First-principles data

According to SCAN+rVV10, orthorhombic copper zinc silicon sulfide (Ama2) has a calculated band gap of 1.47 eV. Measurements on Cu2ZnSiS4 (orthorhombic wurtz-stannite, Pmn21) find an optical gap of 3.25 eV (optical band edge).
According to r²SCAN+D3(BJ), orthorhombic AlGaIn2Zr4 (Cmmm) ((001) biaxial strain, ε_∥ = +2%, ε_⊥ = 0) has a calculated band gap of 0.00 eV.
At the AM05 level, trigonal AsCuPZr2 (P3m1) (external pressure of 5 GPa) shows a calculated band gap of 0.00 eV.
According to HSEsol, cubic AlCaIrZr (F-43m) has a calculated band gap of 1.72 eV.
According to DFT-r2SCAN, monoclinic O4TiZr (C2/m) (-1.5% uniaxial strain parallel to [001]) has a calculated band gap of 3.57 eV. Experiment gives unstrained O4TiZr (alloy, Pbcn) a band gap of 3.65 eV (diffuse reflectance at room temperature).
At the HISS level, tetragonal urea (CH4N2O) (external pressure of 3 GPa) shows a calculated band gap of 7.68 eV. As measured, CH4N2O (P-421m) at ambient pressure has an optical gap of 6.18 eV (optical data).
At the GAM level, trigonal BCuTi (P-3m1) shows a calculated band gap of 0.00 eV.
According to DFT-r2SCAN, rhombohedral Al5In2P5Sb2 (R3m) (+1.5% uniaxial strain parallel to [11-20]) has a calculated band gap of 0.42 eV.
According to DFT-HSE06, rhombohedral Be2Mg2PbTe5 (R3m) has a calculated band gap of 1.17 eV.
At the DFT-HSE06 level, orthorhombic AuBiCs2 (Cmcm) shows a calculated band gap of 1.30 eV.
According to AM05, monoclinic FePd6Pt2 (C2/m) (applied [001]–[010] shear of +4.5%) has a calculated band gap of 0.00 eV.
According to DFT-HSE06, PbSrBiSbO6 (F-43m) has a calculated band gap of 2.22 eV.
According to DFT-r2SCAN, rhombohedral CaF6Tc (R-3) (-1% equibiaxial strain in (0001)) has a calculated band gap of 0.00 eV.
At the DFT-HSE06 level, rhombohedral Ge3N8Si3 (R3) shows a calculated band gap of 4.81 eV.
At the optPBE-vdW level, MgHg2Hf3Ti3Ag3 (Cmm2) (+0.5% uniaxial strain along [010]) shows a calculated band gap of 0.00 eV.
According to DFT-HSE06, tetragonal BiPdRh (P4/nmm) has a calculated band gap of 0.00 eV.
At the DFT-HSE06 level, rhombohedral PtSe4W (R-3m) shows a calculated band gap of 0.00 eV.
At the DFT-HSE06 level, C40 CrSi2 (P6222) (-1% uniaxial strain along [0001]) shows a calculated band gap of 1.21 eV. When unstrained CrSi2 (P6222) is measured, the band gap is 0.35 eV.
According to DFT-HSE06, tetragonal BaNbO6PbTi (I4/mmm) has a calculated band gap of 0.00 eV.
According to DFT-HSE06, Ni3C (P6322) (+2.25% biaxial strain in the (10-10) plane, other dimensions held) has a calculated band gap of 0.00 eV.
At the DFT-r2SCAN level, cubic manganese monogermanide (P213) (+1% equibiaxial strain in (111)) shows a calculated band gap of 0.00 eV. Experiment gives unstrained MnGe (P213) a band gap of 0 eV (a metal, no gap).
According to AM05+SOC, CuAl2-type iron digermanide has a calculated band gap of 0.00 eV. Experimentally, it has a band gap of 0 eV (metallic, no gap).
At the DFT-HSE06 level, orthorhombic In4NbRh6Ti (Pmmm) shows a calculated band gap of 0.00 eV.
At the SG4 level, SrIr2P2 (I4/mmm) shows a calculated band gap of 0.00 eV.
At the HSEsol level, cubic KTO (Pm-3m) (-0.5% equibiaxial strain in (110)) shows a calculated band gap of 3.41 eV. Experimentally, KTaO3 (Pm-3m) has a band gap of 3.5 eV (n-type).
At the AM05 level, Mo4GaGeC2 (P-6m2) (-4.5% uniaxial strain along [0001]) shows a calculated band gap of 0.00 eV.
According to r²SCAN+rVV10, VCo7 (P-6m2) (remark: doubtful) has a calculated band gap of 0.00 eV.
At the DFT-PBEsol level, trigonal CoNb3Ni2Si3 (P3m1) (-0.5% equibiaxial strain in (0001)) shows a calculated band gap of 0.00 eV.
At the DFT-HSE06 level, tetragonal GaGeKO4 (I-4) (-1% uniaxial strain parallel to [110]) shows a calculated band gap of 3.89 eV.
At the DFT-PBEsol level, orthorhombic Ag2Fe (Pnma) (keeping the FePd2 lattice) shows a calculated band gap of 0.00 eV.
At the GW (G₀W₀@r²SCAN) level, tetragonal Mg2Se2TeZn (I-4m2) (applied [100]–[001] shear of +2.25%) shows a calculated band gap of 3.17 eV.
At the DFT-HSE06 level, monoclinic AgCoCu6 (P2/m) shows a calculated band gap of 0.00 eV.